First-principles data

1. lanthanum vanadate (LaVO4) in No. 50: r2SCAN meta-GGA mean atomic volume 13 A^3/atom [measured: LaVO4 (P21/c): volume 13.91 Å³/atom (diffraction)]
2. Cd2AlBiO6 in R3: r2SCAN meta-GGA mean atomic volume 12 A^3/atom